We ran PBEsol on HSE06 bands + spin-orbit coupling on SrBePH [P3m1, #156] and found that its direction-averaged μe at 300 K is 69.35 cm²/Vs, its basal-plane electron mobility at 300 K is 80.50 cm²/Vs, its c-axis electron mobility at 300 K is 47.07 cm²/Vs, its directionally averaged hole mobility at 300 K is 85.02 cm²/Vs, its basal-plane μp at 300 K is 90.70 cm²/Vs and its μh along c at 300 K is 73.64 cm²/Vs. When Ti2N2O [I4/mmm, #139] is calculated with PBEsol on HSE06 bands + spin-orbit coupling, the direction-averaged μe at 300 K is 300.4 cm²/Vs, the basal-plane electron mobility at 300 K is 449.7 cm²/Vs, the c-axis electron mobility at 300 K is 1.833 cm²/Vs, the directionally averaged hole mobility at 300 K is 134.6 cm²/Vs, the basal-plane μp at 300 K is 201.0 cm²/Vs and the μh along c at 300 K is 1.850 cm²/Vs. When pseudocubic Si3P4 [P-43m, #215] (-1.5% biaxial strain in the (110) plane) is calculated with PBEsol on HSE06 bands + spin-orbit coupling (remark: doubtful), the direction-averaged μe at 300 K is 335.5 cm²/Vs and the directionally averaged electron mobility in the plane of the applied strain at T = 300 K is 195.9 cm²/Vs. In the lab, AlP (F-43m) shows an electron mobility of 80 cm²/(V s) (295 K, Hall mobility). In the lab, AlP (phase not stated) shows an electron mobility of 80 cm²/(V s) (300 K, maximum (intrinsic or purest) value). In the lab, AlP (zincblende, F-43m) shows an electron mobility of 80 cm²/(V s) (300 K, high purity). We ran PBEsol on HSE06 bands + spin-orbit coupling on wurtzite AlP and found that its direction-averaged μe at 300 K is 320.2 cm²/Vs, its basal-plane electron mobility at 300 K is 416.5 cm²/Vs, its c-axis electron mobility at 300 K is 127.6 cm²/Vs, its directionally averaged hole mobility at 300 K is 106.7 cm²/Vs, its basal-plane μp at 300 K is 118.4 cm²/Vs and its μh along c at 300 K is 83.36 cm²/Vs. When ordered Mg0.5Cd0.5O [R-3m, #166] (+2% biaxial strain in the (0001) plane) is calculated with PBEsol on HSE06 bands + spin-orbit coupling, the direction-averaged μe at 300 K is 306.9 cm²/Vs, the directionally averaged electron mobility in the plane of the applied strain at T = 300 K is 291.6 cm²/Vs and the mobility of electrons along the normal to the strained plane at T = 300 K is 337.5 cm²/Vs. Measurements on unstrained BeTe (zincblende, F-43m) find a hole mobility of 20 cm²/(V s) (298 K). We ran PBEsol on HSE06 bands + spin-orbit coupling on B3 BeTe (+2.25% shear strain between [110] and [001]) and found that its direction-averaged μe at 300 K is 372.8 cm²/Vs and its directionally averaged hole mobility at 300 K is 716.1 cm²/Vs. We ran PBEsol on HSE06 bands + spin-orbit coupling on LiMgInO3 [Imm2, #44] and found that its direction-averaged μe at 300 K is 150.9 cm²/Vs. We ran PBEsol on HSE06 bands + spin-orbit coupling on ordered In0.5Ga0.5N [R3m, #160] (+2% biaxial strain in the (0001) plane) and found that its direction-averaged μe at 300 K is 3171 cm²/Vs, its directionally averaged electron mobility in the plane of the applied strain at T = 300 K is 3192 cm²/Vs, its mobility of electrons along the normal to the strained plane at T = 300 K is 3130 cm²/Vs, its directionally averaged hole mobility at 300 K is 75.92 cm²/Vs, its average hole mobility in the strained plane at 300 K is 96.12 cm²/Vs and its hole drift mobility perpendicular to the plane of strain (T = 300 K) is 35.53 cm²/Vs.